SnZrSe4 (I-4) / PET-OMAD-S (machine-learned potential) / bulk modulus 11 GPa
rock-salt cadmium telluride / LDA / bulk modulus 61 GPa; vs expt.: bulk modulus = 68.7 GPa (6-coordinate, high-pressure phase)
hcp Ru (P63/mmc) / LDA / bulk modulus 373 GPa; vs expt.: bulk modulus = 320 GPa
GaBNAs (P-6m2) / PET-OMAD-S+D3(BJ) (machine-learned potential) / bulk modulus 81 GPa
hexagonal TiW₂CN₂ (P6̄m2) / PBEsol / bulk modulus 365 GPa
tetragonal Pt₅InP (P4/mmm) / PBEsol / bulk modulus 235 GPa
WNb2CN2 (P-6m2) / r2SCAN / bulk modulus 326 GPa
tetragonal ordered InP₀.₅As₀.₅ (P4̄m2) / PBEsol / bulk modulus 60 GPa
trigonal Cd₂ZnS₃ (P3m1) / PBEsol / bulk modulus 65 GPa
cubic TiFe (Pm3̄m) / PBEsol / bulk modulus 210 GPa
Pd (Fm-3m) / LDA / bulk modulus 229 GPa; vs expt.: bulk modulus = 184 GPa (fcc)
rock-salt lead(II) selenide (Fm3̄m), at 4 GPa / PBE / bulk modulus 64 GPa; vs expt.: PbSe (Fm-3m) at ambient pressure: bulk modulus = 54.1 GPa
NiAs-type PtSb / PBEsol / bulk modulus 143 GPa
diamond cubic silicon (Fd3̄m) / PBEsol / bulk modulus 94 GPa; vs expt.: bulk modulus = 98 GPa (diamond)
tetragonal LiAlGe (P4/nmm) / PBEsol / bulk modulus 44 GPa
wurtzite indium(III) nitride / PBEsol / bulk modulus 136 GPa; vs expt.: bulk modulus = 139 GPa (wurtzite, X-ray)